DFT results

1. cubic cesium hexabromostannate(IV), at the r2SCAN+rVV10 geometry: G0W0 from HSE06 theoretical band gap 3.8 eV
2. EuIn2As2 (space group P63/mmc): DFT-HSE06 net spin moment 1.4 μB/atom; vs lab value: saturation moment per atom 1.38 μB (single crystal, in a saturating field, 2 K, magnetization isotherm)
3. D019 lanthanum trialuminide: DFT-PBEsol unit-cell parameter a 6.598 angstrom, lattice parameter c 4.599 angstrom; vs lab value: a = 6.667, c = 4.616 Å (Ni3Sn type, X-ray powder diffraction)
4. Ba2ZnSi2O7 (space group C2/c): HSE06+D3 mean atomic volume 14 Å³ per atom; vs lab value: volume 14.81 Å³/atom (293 K, diffraction)
5. pentacalcium fluoride triphosphate (space group No. 176): rVV10 unit-cell parameter a 9.431 angstrom, lattice parameter c 6.895 angstrom; vs lab value: a = 9.373, c = 6.883 Å (diffraction)
6. Ga4SnS7 (space group Pc): BEEF-vdW unit-cell parameter a 7.422 angstrom, length of lattice vector b 6.522 angstrom, lattice parameter c 12.736 angstrom, unit-cell angle β 105.90 °; vs lab value: a = 7.269, b = 6.361, c = 12.408 Å (293 K, X-ray diffraction, on the paper's own axes)
7. Ba2InSbSe5 (space group Cmc21): PBE+D3 unit-cell parameter a 4.293 angstrom, length of lattice vector b 18.938 angstrom, lattice parameter c 13.063 angstrom; vs lab value: a = 4.305, b = 18.968, c = 13.034 Å (153 K, diffraction, on the paper's own axes)
8. cubic perovskite potassium zinc trifluoride: BEEF-vdW polycrystalline shear modulus G 32.3 GPa, isotropic Young's modulus 83.2 GPa, orientation-averaged Poisson's ratio 0.287, single-crystal elastic constant C11 105 GPa, single-crystal elastic constant C12 44.9 GPa, single-crystal elastic constant C13 44.9 GPa; vs lab value: shear modulus 39.2 GPa (Voigt average of measured elastic constants), Poisson's ratio 0.289 (perovskite, 295 K, Hill average of measured single-crystal constants, ultrasonic pulse), C11 134.5 GPa, C12 52.7 GPa
9. EuZn2P2 (space group P-3m1): vdW-DF-cx P-wave velocity 4.69 km s⁻¹, shear-wave speed 2.69 km s⁻¹, Debye temperature θ_D 330 K
10. BeAlSiO4(OH) (space group P21/c): r²SCANh ΔH_f -2.8 eV atom⁻¹; vs lab value: formation enthalpy -2533 kJ/mol, or -2.9169 eV/atom (euclase, 298 K)
11. chromium(III) oxide chloride (space group No. 59): LDA, Reuss's bound, as under hydrostatic pressure bulk modulus K 32 GPa; vs lab value: bulk modulus 29 GPa (orthorhombic FeOCl-type layered ambient phase, single crystal, single-crystal x-ray diffraction in diamond anvil cell)
12. O'3-sodium nickel dioxide: B3LYP spin moment per Ni atom 0.84 Bohr magnetons; vs lab value: ordered moment 1 μB (monoclinic Jahn-Teller distorted layered structure, powder, for Ni, neutron diffraction)
13. MgTe2O5 (space group No. 60): r²SCAN+rVV10 low-frequency dielectric constant 15; vs lab value: static permittivity 10.5 (ceramic, at 5.3 GHz)
14. rock-salt sodium fluoride (space group No. 225): OFR2 mean atomic volume 12 Å³ per atom; vs lab value: volume 12.44 Å³/atom (303 K, diffraction)
15. L21 Cu2MnAl: revPBE ΔH_f -0.1 eV atom⁻¹
16. chromium gallium carbide (space group No. 194): r²SCAN+D4 polycrystalline shear modulus G 97.0 GPa, isotropic Young's modulus 239 GPa, orientation-averaged Poisson's ratio 0.230, single-crystal elastic constant C11 267 GPa, single-crystal elastic constant C12 95.6 GPa, single-crystal elastic constant C13 77.1 GPa